PdCoOS (R3m, rhombohedral), +2.4% strain applied along the [0001] axis / DFT-PBE / calculated band gap: 0.00 eV
KCaHfNbO6 (F-43m, cubic) / PBE0@PBE / calculated band gap: 5.10 eV
Ga4TeSe3 (P3m1), +0.75% uniaxial strain along [1-100] / HSE06@PBE / calculated band gap: 1.02 eV
Pb2OF2 (C2/m, monoclinic) / DFT (r2SCAN) / calculated band gap: 3.16 eV
3C-SiC (F-43m), at 2.5 GPa / PBE0@PBE / calculated band gap: 2.89 eV [observed: SiC (3C, F-43m) at ambient pressure: band gap = 2.2 eV (298 K)]
ordered Mg0.125Cd0.375Zn0.5O (Pm, monoclinic), ε = +2.25% along [001], all other strain components zero / B3LYP / calculated band gap: 2.16 eV
ordered Ta0.5Nb0.5N (P-6, hexagonal), ε = -4.5% along [0001], all other strain components zero / DFT-PBE / calculated band gap: 0.00 eV
LaHfNO2 (Pmma) / B3LYP / calculated band gap: 2.76 eV [observed: LaHfNO2 (Pnma): band gap = 3.35 eV]
Pd2SeTe, sheet, on the lattice of Mn2SeTe / HSEsol / calculated band gap: 0.00 eV
Ca3Ti2SnO9 (P4/mmm) / DFT-PBEsol / calculated band gap: 1.79 eV
LiTaF3 (R-3, rhombohedral) / r²SCANh / calculated band gap: 0.56 eV
MoTe2, sheet, +2.4% uniaxial strain along a shortest lattice vector / DFT-PBE / calculated band gap: 0.95 eV
PbCd5S2Se4 (Cm), -1.5% uniaxial strain along [010] / PBE0 / calculated band gap: 2.18 eV
ordered CuIn0.5Al0.5O2 (P2/m, monoclinic), -1.6% (001) biaxial strain / hybrid DFT (HSE06) / calculated band gap: 2.41 eV
LiMgZnMn3O8 (R3m, rhombohedral) / optB88-vdW / calculated band gap: 0.00 eV
MnFeCoPt (Amm2, orthorhombic) / DFT-PBE / calculated band gap: 0.00 eV
α-tungsten trioxide (P4/nmm, tetragonal) / PBE0@PBE / calculated band gap: 2.80 eV [observed: WO3 (P21/c): band gap = 2.6 eV (n-type)]
Ba2WTeO8 (I-4, tetragonal) / HSE06@PBE / calculated band gap: 5.00 eV
wurtzite boron antimonide / DFT (r2SCAN) / calculated band gap: 0.98 eV
ordered In0.5Ga0.5AlO3 (R3, rhombohedral), +4.5% strain applied along the [1-100] axis / DFT (r2SCAN) / calculated band gap: 3.40 eV
Al3SbAs2 (P3m1) / B3PW91 / calculated band gap: 1.74 eV
Hf2CoNi3Si4 (C222, orthorhombic), +0.75% (001) biaxial strain / DFT-PBE / calculated band gap: 0.00 eV
tantalum pentoxide (Cmmm, orthorhombic), +1.5% shear deformation between [010] and [100] / DFT-PBE / calculated band gap: 2.17 eV [observed: unstrained Ta2O5 (phase not stated): band gap = 4.0 eV]
hexagonal boron nitride, ε = +1.5% along [1-100], all other strain components zero / PBE0 / calculated band gap: 5.44 eV [observed: unstrained BN (hexagonal, P63/mmc): band gap = 6.4 eV (approximate)]
W2MoO9 (Cmmm), +1% uniaxial strain along [010] / HSE06@PBE / calculated band gap: 1.84 eV
Sn (Pm-3m) / LDA (VWN) / calculated band gap: 0.00 eV [observed: Sn (α): band gap = 0.0 eV (0 K, direct)]
PdAu (R-3m, rhombohedral), -1.5% (10-10) biaxial strain / DFT-PBEsol / calculated band gap: 0.00 eV
Ga4B3P7 (Cm, monoclinic), +1.5% strain applied along the [001] axis / DFT-PBE / calculated band gap: 0.63 eV
ordered Sn0.25Si0.75 (Pmn21, orthorhombic) / hybrid DFT (HSE06) / calculated band gap: 0.75 eV
Ba3TiO5 (I4/mcm, tetragonal) / hybrid DFT (HSE06) / calculated band gap: 4.04 eV
phenacite-type germanium nitride / DFT-PBE / calculated band gap: 1.86 eV
CdMnS2 (P3m1, trigonal), fixed CdMnSe2 cell / r²SCAN+rVV10 / calculated band gap: 0.93 eV [observed: unstrained Mn0.5Cd0.5S (alloy): optical gap = 2.24 eV (powder, direct-gap plot, (αhν)^2, diffuse reflectance Tauc plot)]